Simulation summary

Task: estimate the HSE result for iodine incorporated on the bromine sublattice (next to 2 Th) in a sheet of SrThBr6 (1 in 24).
Answer: calculated widest DOS gap near the Fermi level EF 3.619 eV and calculated ε(lowest unoccupied) − ε(highest occupied) 3.619 eV

Task: estimate the optB88-vdW result for a neutral bismuth monovacancy (site 1 of 3) in Bi2S3 in P-1, no. 2 (30-atom cell).
Answer: calculated widest DOS gap near the Fermi level EF 0.782 eV and calculated ε(lowest unoccupied) − ε(highest occupied) 0.000 eV
Experimentally, undoped Bi2S3 (Pnma) has a band gap of 1.3 eV (direct).

Q: What does GGA-PBEsol give for MgSeO4 in I-4, no. 82?
A: The calculated widest DOS gap near the Fermi level EF is 4.183 eV and the calculated ε(lowest unoccupied) − ε(highest occupied) is 4.183 eV.

Q: What does r2SCAN+rVV10 give for Co substituting for Ga in AgCd2GaS4 in Pmn21 (1 in 4) (remark: doubtful)?
A: The calculated widest DOS gap near the Fermi level EF is 0.496 eV.
As measured, undoped AgCd2GaS4 (Pmn21) has a band gap of 2.15 eV (300 K).

Q: What does r2SCAN+D4 give for arsenic incorporated on the sulfur sublattice (site 2 of 3) in NaAlP2S6 in Fdd2, no. 43 (1 in 24) (remark: doubtful)?
A: The calculated widest DOS gap near the Fermi level EF is 1.473 eV.

Task: estimate the r2SCAN+rVV10 result for lead incorporated on the indium sublattice in InGa2AlAs4 in Pmm2, no. 25 (1 in 4).
Answer: calculated widest DOS gap near the Fermi level EF 0.351 eV and calculated ε(lowest unoccupied) − ε(highest occupied) 0.000 eV

Q: What does DFT-LDA give for a neutral oxygen monovacancy (2-fold site) in CsFeS2O8 in P-3, no. 147 (36-atom cell) (remark: not the ground state)?
A: The calculated widest DOS gap near the Fermi level EF is 0.733 eV and the calculated ε(lowest unoccupied) − ε(highest occupied) is 0.733 eV.

Q: What does r2SCAN+D3(BJ) give for a neutral indium monovacancy (site 3 of 4) in ScIn4GaN6 in Cm, no. 8 (36-atom cell) (remark: doubtful: the cell's symmetry or starting geometry may have kept it from a lower structure)?
A: The calculated widest DOS gap near the Fermi level EF is 0.234 eV and the calculated ε(lowest unoccupied) − ε(highest occupied) is 0.234 eV.

Task: estimate the r2SCAN+D3(BJ) result for Ge substituting for Al in BeLa3AlS7 in P63 (1 in 4).
Answer: calculated widest DOS gap near the Fermi level EF 1.700 eV and calculated ε(lowest unoccupied) − ε(highest occupied) 0.269 eV

Q: What does HSE give for carbon incorporated on the sulfur sublattice in zincblende CdS (1 in 16) (remark: doubtful: the run may have ended in a false, metastable or unconverged electronic or spin state)?
A: The calculated widest DOS gap near the Fermi level EF is 0.771 eV and the calculated ε(lowest unoccupied) − ε(highest occupied) is 0.200 eV.
In the lab, undoped CdS (zincblende, F-43m) shows a band gap of 2.4 eV (300 K, direct).

Task: estimate the r2SCAN0 result for indium incorporated on the cadmium sublattice in Rb2CdSbH in P2_1/m, no. 11 (1 in 6).
Answer: calculated widest DOS gap near the Fermi level EF 1.755 eV, calculated ε(lowest unoccupied) − ε(highest occupied) 1.755 eV, net spin magnetization integrated over the cell 1 μ_B and largest local magnetic moment (spin contribution) 0.060 μ_B

Task: estimate the HSEsol result for the neutral oxygen self-interstitial in CdZnIn4O8 in C2/m, no. 12 (28-atom cell).
Answer: calculated widest DOS gap near the Fermi level EF 1.790 eV and calculated ε(lowest unoccupied) − ε(highest occupied) 1.790 eV

Task: estimate the GGA-PBEsol result for neutral antisite nitrogen on the aluminum sublattice in AlBN2 in P3m1, no. 156 (36-atom cell).
Answer: calculated widest DOS gap near the Fermi level EF 1.866 eV and calculated ε(lowest unoccupied) − ε(highest occupied) 1.866 eV

Task: estimate the HSE result for sulfur incorporated on the oxygen sublattice (4-fold site) in perovskite LaLuO3 (1 in 24).
Answer: calculated widest DOS gap near the Fermi level EF 5.712 eV and calculated ε(lowest unoccupied) − ε(highest occupied) 5.712 eV
In the lab, LaLuO3 (Pnma) shows an optical gap of 5.6 eV (at an unstated temperature, on a single crystal).

Task: estimate the GGA-PBEsol result for a neutral lead monovacancy (site 2 of 4) in Pb7STe6 in P-1, no. 2 (28-atom cell).
Answer: calculated widest DOS gap near the Fermi level EF 0.603 eV and calculated ε(lowest unoccupied) − ε(highest occupied) 0.000 eV

Q: What does r2SCAN50 give for InGa6P2As5 in Imm2?
A: The calculated widest DOS gap near the Fermi level EF is 3.608 eV and the calculated ε(lowest unoccupied) − ε(highest occupied) is 3.608 eV.

Q: What does r²SCAN give for a neutral arsenic monovacancy in AlB2PAs2 in Imm2, no. 44 (30-atom cell)?
A: The calculated widest DOS gap near the Fermi level EF is 0.567 eV and the calculated ε(lowest unoccupied) − ε(highest occupied) is 0.000 eV.

Task: estimate the HSE12s result for indium incorporated on the tin sublattice (6-fold site) in Sn2GeSi3N8 in R3m, no. 160 (1 in 4).
Answer: calculated widest DOS gap near the Fermi level EF 2.297 eV, calculated ε(lowest unoccupied) − ε(highest occupied) 0.000 eV, net spin magnetization integrated over the cell 1 μ_B and largest local magnetic moment (spin contribution) 0.178 μ_B

Task: estimate the HSE result for a neutral selenium monovacancy (site 1 of 2) in Cd2SSe in I2_12_12_1, no. 24 (32-atom cell).
Answer: calculated widest DOS gap near the Fermi level EF 1.573 eV and calculated ε(lowest unoccupied) − ε(highest occupied) 1.573 eV

Q: What does HSE give for a sheet of VPtSe4?
A: The calculated widest DOS gap near the Fermi level EF is 1.087 eV, the calculated ε(lowest unoccupied) − ε(highest occupied) is 1.087 eV and the largest local magnetic moment (spin contribution) is 1.288 μ_B.

Q: What does HSE give for N substituting for O (site 3 of 3) in Y2V2O7 in C2/m (1 in 21) (remark: doubtful)?
A: The calculated widest DOS gap near the Fermi level EF is 1.411 eV.

Task: estimate the PBE0-1/3 result for a neutral oxygen monovacancy in haydeeite (MgH6Cu3O6Cl2) (36-atom cell) (remark: doubtful).
Answer: calculated widest DOS gap near the Fermi level EF 3.167 eV

Q: What does RS-DDH give for the neutral tellurium self-interstitial in Pb6S2SeTe3 in C2, no. 5 (36-atom cell)?
A: The calculated widest DOS gap near the Fermi level EF is 0.826 eV and the calculated ε(lowest unoccupied) − ε(highest occupied) is 0.826 eV.

Q: What does HSE give for a neutral germanium monovacancy (site 3 of 3) in Ti5Pt3Ni2Ge5 in C2, no. 5 (30-atom cell)?
A: The calculated widest DOS gap near the Fermi level EF is 0.550 eV, the calculated ε(lowest unoccupied) − ε(highest occupied) is 0.550 eV, the net spin magnetization integrated over the cell is 2 μ_B and the largest local magnetic moment (spin contribution) is 0.478 μ_B.

Q: What does r2SCAN+rVV10 give for CuAlSSe in Cc, no. 9?
A: The calculated widest DOS gap near the Fermi level EF is 1.895 eV and the calculated ε(lowest unoccupied) − ε(highest occupied) is 1.895 eV.

Q: What does DFT-LDA give for a neutral thallium monovacancy in TlZnCl3 in C2/m, no. 12 (30-atom cell) (remark: doubtful: the moment doesn't fit the electron count, so bands are partly filled on this k-mesh)?
A: The calculated widest DOS gap near the Fermi level EF is 3.487 eV and the calculated ε(lowest unoccupied) − ε(highest occupied) is 0.000 eV.

Q: What does GGA-PBEsol give for ScAgSe2 in P-42_1m, no. 113?
A: The calculated widest DOS gap near the Fermi level EF is 0.590 eV and the calculated ε(lowest unoccupied) − ε(highest occupied) is 0.590 eV.

Task: estimate the TPSSh result for Sc3InAl2N6 in P-3m1, no. 164.
Answer: calculated widest DOS gap near the Fermi level EF 1.883 eV and calculated ε(lowest unoccupied) − ε(highest occupied) 1.883 eV

Task: estimate the rVV10 result for neutral antisite tungsten on the tellurium sublattice (site 3 of 3) in W3MoS5Te3 in Cm, no. 8 (24-atom cell) (remark: doubtful).
Answer: calculated widest DOS gap near the Fermi level EF 0.232 eV

Task: estimate the PBE0 result for hydrogen incorporated on the oxygen sublattice (next to 2 Si) in K2NiF4-type Ca2SiO4 (1 in 20).
Answer: calculated widest DOS gap near the Fermi level EF 4.863 eV, calculated ε(lowest unoccupied) − ε(highest occupied) 1.823 eV, net spin magnetization integrated over the cell 1 μ_B and largest local magnetic moment (spin contribution) 0.106 μ_B

Q: What does HSE06+D3(BJ) give for phosphorus incorporated on the sulfur sublattice in MoSCl3 in P-1, no. 2 (1 in 8) (remark: doubtful)?
A: The calculated widest DOS gap near the Fermi level EF is 1.415 eV.

Task: estimate the r2SCAN+D3(BJ) result for Hf2ZrTiSe8 in P3m1, no. 156.
Answer: calculated widest DOS gap near the Fermi level EF 0.288 eV and calculated ε(lowest unoccupied) − ε(highest occupied) 0.288 eV